DFT results

According to DFT-r2SCAN, Mn₂RuP₃ (space group Pnma, No. 62) has a volume of 12.9 Å³ per atom.
According to r2SCAN+U, NiV₂O₅ (space group Cc, No. 9) has a formation energy of -2.14 eV per atom.
According to LAK, Ti₂RuO₆ (space group P2₁/c, No. 14) has a volume of 10.8 Å³ per atom.
At the DFT-r2SCAN level, Sc₃FeC₄ (space group Immm, No. 71) shows a largest atomic moment of 2.26 μB, a magnetisation of 0.06 T, a size of the spin polarisation at Fermi level of 4 % and a lead of parallel spins over the best other order of -42 meV per magnetic atom.
According to DFT-r2SCAN, Nb₂VS₄ (space group Pnnm, No. 58) has a net magnetic moment of 0.00 μB per atom.
At the G0W0 with the Bethe-Salpeter equation (from r2SCAN) level, gurimite (Ba₃V₂O₈) (remark: estimated for the indirect exciton, with the direct one at 4.22 eV) shows a calculated optical gap by G0W0 and the Bethe-Salpeter equation of 4.03 eV. In experiments on it, the band gap is 3.57 eV (powder, UV-vis diffuse reflectance).
According to DFT-HSE06, Pb5SnO8 (space group P21212) has a calculated least direct gap of 2.45 eV.
According to DFT-r2SCAN, CdGa2ZrO6 (space group C2/c) has a volume of 12.7 Å³ per atom.
According to DFT-PBEsol, Ni₂Pd₃(1 0 2) surface (space group P4/nmm, No. 129) has a surface energy of 2.06 J/m².
According to DFT-HSE06, Li₂MgCdHfO₅ (space group P1, No. 1) has a calculated band gap of 4.27 eV.
At the r2SCAN+rVV10 level, La2ZnNiS6 (space group P1) shows a formation energy of -1.53 eV per atom.
At the DD-r2SCANH level, MgAl₂O₄ (space group R-3m, No. 166) shows an excess of the least direct gap over the band gap by DD-r2SCANH of 0.00 eV.
According to DFT-r2SCAN, BiFe₂SbO₆ (space group Cmc2₁, No. 36) has a largest atomic moment of 3.65 μB, a magnetisation of 0.00 T and a lead of parallel spins over the best other order of -230 meV per magnetic atom.
At the DFT-r2SCAN level, Y₃MgSn₂ (space group Cmcm, No. 63) shows a volume of 27.8 Å³ per atom.
According to r2SCAN+U, CuGa₂O₄ (space group I4₁/amd, No. 141) has a bulk modulus of 188 GPa.
At the r2SCAN+rVV10 level, Bi₂SnO₄ (space group P1, No. 1) shows a calculated band gap of 0.30 eV.
According to r2SCAN+rVV10, SnNb2O5 (space group Pc) has a volume of 13.8 Å³ per atom.
According to DFT-r2SCAN, HfTiMn₂ (space group Fm-3m, No. 225) has a density of 8.57 g/cm³, an energy above competing phases of 101 meV/atom, a cohesive energy of 4.42 eV/atom and a states at Fermi level of 1.35 per eV per atom.
At the r2SCAN+rVV10 level, P₄O₉ (space group P2₁/m, No. 11) shows a net magnetic moment of 0.00 μB per atom.
At the DFT-r2SCAN level, BeSnAsP(0 2 1) surface (space group Cc, No. 9) shows a surface energy of 0.94 J/m².
At the DFT-r2SCAN level, the (11-3) surface of Ca3TbAlTi3O12 (space group Pc) shows a surface energy of 1.41 J/m².
At the PBEsol+DMFT at 600 K, paramagnetic level, AlV2F9 (space group P-3m1) shows a largest instantaneous local moment along one axis by DMFT of 2.08 μB, a paramagnet's largest lasting local moment along one axis by DMFT of 1.97 μB and a gap of the paramagnet by DMFT of 2.4 eV.
At the DFT-r2SCAN level, HfCrP(1 0 1) surface (space group Pnma, No. 62) shows a work function of 3.62 eV.
At the DFT-r2SCAN level, TiMn₂Rh (space group P4/mmm, No. 123) shows a formation energy of -0.42 eV per atom.